Calculated properties

When Ni3Si (Pm-3m) is calculated with r2SCAN+rVV10, the G_iso is 121 GPa, the E (polycrystalline average) is 312 GPa, the Poisson coefficient ν in the isotropic approximation is 0.290, the c11 is 358 GPa, the c12 is 192 GPa and the c13 is 192 GPa. When it is measured, the Young's modulus is 139.3 GPa. When schreibersite (Fe3P) is calculated with RPBE, the G_iso is 63.1 GPa, the E (polycrystalline average) is 167 GPa, the Poisson coefficient ν in the isotropic approximation is 0.326, the c11 is 208 GPa, the c12 is 146 GPa and the c13 is 120 GPa. We ran r2SCAN+D4 on Ti3GeC2 (P6_3/mmc) and found that its G_iso is 140 GPa, its E (polycrystalline average) is 338 GPa, its Poisson coefficient ν in the isotropic approximation is 0.205, its c11 is 383 GPa, its c12 is 98.5 GPa and its c13 is 100 GPa. As measured, Ti3GeC2 (P63/mmc) has a shear modulus of 142 GPa (300 K, ultrasonic pulse echo), a Young's modulus of 347 GPa (polycrystal, 298 K, resonant ultrasound spectroscopy) and a Poisson's ratio of 0.196 (polycrystal, 298 K, resonant ultrasound spectroscopy). We ran LDA on orthorhombic CoP and found that its G_iso is 127 GPa, its E (polycrystalline average) is 324 GPa, its Poisson coefficient ν in the isotropic approximation is 0.270, its c11 is 415 GPa, its c12 is 172 GPa and its c13 is 144 GPa. We ran LDA on KNbO3 (Pm-3m) and found that its G_iso is 125 GPa, its E (polycrystalline average) is 312 GPa, its Poisson coefficient ν in the isotropic approximation is 0.246, its c11 is 454 GPa, its c12 is 81.2 GPa and its c13 is 81.2 GPa. In the lab, KNbO3 (Pm-3m) shows a C11 of 255 GPa (cubic, high-temperature cubic phase) and a C12 of 80 GPa (cubic, high-temperature cubic phase). We ran RPBE on normal spinel Al2MgO4 and found that its G_iso is 94.3 GPa, its E (polycrystalline average) is 239 GPa, its Poisson coefficient ν in the isotropic approximation is 0.268, its c11 is 243 GPa, its c12 is 136 GPa and its c13 is 136 GPa. Experimentally, Al2MgO4 (Fd-3m) has a shear modulus of 112 GPa (ceramic, 298 K, extrapolated to zero porosity), a Young's modulus of 272 GPa (spinel, 293 K), a Poisson's ratio of 0.26 (spinel, polycrystal), a C11 of 279 GPa (cubic, single crystal) and a C12 of 153.7 GPa (spinel, single crystal). When scheelite WCaO4 is calculated with BEEF-vdW, the G_iso is 33.0 GPa, the E (polycrystalline average) is 85.0 GPa, the Poisson coefficient ν in the isotropic approximation is 0.290, the c11 is 125 GPa, the c12 is 45.3 GPa and the c13 is 41.1 GPa. Experimentally, WCaO4 (I41/a) has a shear modulus of 37.18 GPa (tetragonal, 295 K, Hill average of single-crystal elastic constants), a Young's modulus of 96 GPa, a Poisson's ratio of 0.299 (tetragonal, 293 K, Hill average of measured adiabatic single-crystal elastic constants), a C11 of 143 GPa (single crystal, 293 K), a C12 of 65.9 GPa (4.2 K, ultrasound velocities) and a C13 of 50.4 GPa (single crystal, 293 K). We ran optB86b-vdW on CdSb (Pbca) and found that its G_iso is 17.9 GPa, its E (polycrystalline average) is 47.4 GPa, its Poisson coefficient ν in the isotropic approximation is 0.320, its c11 is 62.7 GPa, its c12 is 33.9 GPa and its c13 is 28.8 GPa.